DFT results

Calculations on Cs2ClBr in P4/mmm (+2.4% biaxial strain in the (001) plane) with DFT (PBEsol) yield a lowest zone-center optical phonon frequency (negative if imaginary) of 32.77 cm-1.
Calculations on TiMoCo4 in P-6m2 with SevenNet-l3i5 (machine-learned potential) yield a C44 of 43.12 GPa.
With SevenNet-0 (machine-learned potential), we obtain for Se2Sn3Te in P-3m1, no. 164 (biaxially strained by +1.5% in the (0001) plane, cell otherwise fixed) a strain energy of 3.372 meV atom⁻¹ and a half-trace of the in-plane stress tensor (compression negative) of 1.174 GPa.
With PBE+U, we obtain for GdGeNiSi2 in P2/m, no. 10 a volume per atom of 17.2 Å^3/atom.
With PET-OMat-S (machine-learned potential), we obtain for ordered SnHgSe1.5Te0.5 in Pmmm, no. 47 a lowest zone-center optical phonon frequency (negative if imaginary) of -46.07 cm-1.
With DFT (r2SCAN), we obtain for Ga2Al2PAs3 in Cm (-2% uniaxial strain along [100]) a harmonic average of the effective mass of holes over crystal directions of 0.234 m0, a strain energy of 3.918 meV atom⁻¹ and a stress along the uniaxial loading direction (positive for tension) of -2.825 GPa.
Calculations on ordered GeS0.25Se0.5Te0.25 in Pm, no. 6 (Pm ordering, 67% unlike pairs) with rev-vdW-DF2 yield a lattice parameter a of 4.486 Å, a lattice constant b of 3.915 Å, a cell parameter along the c axis of 10.97 Å, a D_calc of 5.241 g/cm³ and an average nearest-neighbor distance of 2.564 Å.
Calculations on Ba2ZrSnO6 in P4/mmm (+1.2% biaxial strain in the (001) plane) with rigid-ion Morse (force field) yield a strain energy of 4.487 meV atom⁻¹ and a half-trace of the in-plane stress tensor (compression negative) of 4.032 GPa.
Calculations on simple cubic As with RPBE yield a volume per atom of 21.4 Å^3/atom. In the lab, As (R-3m) shows a volume of 21.33 Å³/atom (78 K, diffraction).
Calculations on GeNi3PtSi in P3m1, no. 156 with revPBE (remark: doubtful: it includes the strain energy of another functional's geometry) yield a formation energy of -0.33 eV atom⁻¹.
Calculations on ordered Na0.75Li0.25S in P-3m1, no. 164 with DFT (PBEsol) (remark: doubtful: the cell is unstable against strain in DFT) yield a C11 of 55.97 GPa, a C12 of 28.98 GPa, a C13 of 9.40 GPa, a C33 of 57.55 GPa and a C44 of -9.67 GPa.
With PET-OMat-S (machine-learned potential), we obtain for GeLaPt2Si in Pmm2, no. 25 a formation energy of -1.04 eV atom⁻¹.
With Tersoff (force field), we obtain for quartz (O2Si) in P3221, no. 154 (biaxially strained by -4.5% in the (0001) plane, cell otherwise fixed) a strain energy of 30.12 meV atom⁻¹ and a half-trace of the in-plane stress tensor (compression negative) of -8.413 GPa.
With SevenNet-0 (machine-learned potential), we obtain for Ni7Pd in Pmmm, no. 47 a bulk elastic modulus of 218 GPa.
With revTPSS, we obtain for α-CNb2 in Pnma, no. 62 a mean density of states in a window of roughly ±0.4 eV centred on E_F of 0.426 states/eV per atom.
With DFT (PBE), we obtain for Ag3LiV8 in P4/mmm, no. 123 a volume per atom of 15.1 Å^3/atom.
Calculations on cubic perovskite F3MnRb (biaxial ε_∥ = +1.6%, (001) plane) with DFT (r2SCAN) yield a largest on-site spin moment of 4.583 Bohr magnetons, a strain energy of 2.672 meV atom⁻¹ and a half-trace of the in-plane stress tensor (compression negative) of 2.034 GPa.
Calculations on rock-salt ILi with DFT (PBE) yield a volume per atom of 27.2 Å^3/atom. As measured, it has a volume of 27.00 Å³/atom (diffraction).
With SevenNet-0 (machine-learned potential), we obtain for Zn3Mn in Pm-3m (on the lattice of Ni3Mn) a polycrystalline P-wave velocity of 5.890 km/s, a polycrystalline transverse sound velocity of 2.349 km/s and a θ_D from elastic constants of 353.4 K.
With PW91, we obtain for Hf2MoO8Ti in Cm, no. 8 a volume per atom of 13.8 Å^3/atom.
With MACE-MPA-0 (machine-learned potential), we obtain for Na2Pt in P63/mmc, no. 194 a volume per atom of 21.5 Å^3/atom.
With DFT (PBEsol), we obtain for ordered Sn0.5Ge0.5N in Ima2, no. 46 (biaxial ε_∥ = -1.5%, (001) plane) a volume per atom of 13.4 Å^3/atom.
With DFT (PBE), we obtain for CaNiOS in Pmmm, no. 47 a volume per atom of 16.8 Å^3/atom.
With r²SCAN+rVV10, we obtain for CoFeNi in P3m1, no. 156 a magnetic moment of 1.75 μB per atom. Experiment gives Fe0.3333Co0.3333Ni0.3333 (alloy, Fm-3m) a saturation moment per atom of 1.7 μB (5 K, SQUID magnetometry).
Calculations on Hg2MgHfSe4 in P-3m1 with DFT (PBE) (remark: doubtful: it includes the strain energy of another functional's geometry) yield a formation energy of -0.59 eV atom⁻¹.
With HSE06@PBE, we obtain for YAs3O8 in Cm a calculated VBM–CBM gap of 2.50 eV.
With PET-OMat-S (machine-learned potential), we obtain for a sheet of HfS2 a formation energy of -1.59 eV atom⁻¹.
With MACE-MPA-0+D3(BJ) (machine-learned potential), we obtain for ScGa2AlO6 in R3 a C44 of 82.07 GPa, a Poisson's ratio (Voigt–Reuss–Hill average) of 0.299, a polycrystalline P-wave velocity of 7.809 km/s, a polycrystalline transverse sound velocity of 4.179 km/s and a θ_D from elastic constants of 646.8 K.
Calculations on a nanosheet of Sb2Te3 (ε_xx = +1.6%, other strain components zero, x ∥ shortest lattice vector) with HSE06@PBE yield an ionization potential of 5.25 eV.
Calculations on IrNb2O8Ru in Cmmm, no. 65 with SevenNet-0 (machine-learned potential) yield a lowest zone-center optical phonon frequency (negative if imaginary) of -65.14 cm-1.
Calculations on CoLuRh in Imma, no. 74 (biaxial ε_∥ = -1.5%, (001) plane) with PET-OMat-S (machine-learned potential) yield a strain energy of 4.058 meV atom⁻¹ and a half-trace of the in-plane stress tensor (compression negative) of -2.794 GPa.
With SevenNet-0 (machine-learned potential), we obtain for ordered Y3Sc0.5In0.5N4 in C2/m, no. 12 a formation energy of -1.50 eV atom⁻¹.